Q: What does rev-vdW-DF2 give for pyrochroite H2MnO2 (P-3m1) (remark: not the ground state)?
A: The largest spin moment on one atom is 4.501 μB.
Measurements on it find an ordered moment of 4.95 μB (powder, for Mn, low-temperature magnetic structure determination).

Q: What does PBE give for MnFeAl12 (Amm2)?
A: The largest spin moment on one atom is 0.000 μB.

Q: What does PBE+D3(BJ) give for NiBrI (R3m) (+1.5% biaxial strain parallel to (0001))?
A: The largest spin moment on one atom is 1.263 μB, the energy relative to the unstrained cell is 3.316 meV/atom and the mean in-plane stress, positive in tension is 1.413 GPa.

Task: estimate the r2SCAN result for TaCr3RbO9 (Pmn2_1).
Answer: largest spin moment on one atom 2.350 μB

Q: What does r2SCAN give for Mn3Li2TeO8 (P6_3mc)?
A: The largest spin moment on one atom is 4.030 μB.

Q: What does PBEsol give for CoCs2S2 (Ibam) (remark: doubtful)?
A: The largest spin moment on one atom is 2.156 μB.

Task: estimate the HSE06 result for ZrCoLu2O6 (Fm-3m).
Answer: largest spin moment on one atom 0.746 μB

Task: estimate the PBE result for Co4LuGe2 (P4_2/mnm).
Answer: largest spin moment on one atom 0.120 μB

Task: estimate the PBE result for GdSeS (P4/nmm) (+2.25% shear strain between [100] and [001]).
Answer: largest spin moment on one atom 6.729 μB, energy relative to the unstrained cell 1.248 meV/atom and shear stress 0.810 GPa

Task: estimate the LDA+U result for Fe2Se3O9 (P63/m) (remark: not the ground state).
Answer: largest spin moment on one atom 4.244 μB

Task: estimate the LDA result for TiVO4 (P21/c).
Answer: largest spin moment on one atom 0.801 μB

Task: estimate the revTPSS result for VLiF3 (R-3) (-4.5% equibiaxial strain in (0001), other strain components zero).
Answer: largest spin moment on one atom 2.162 μB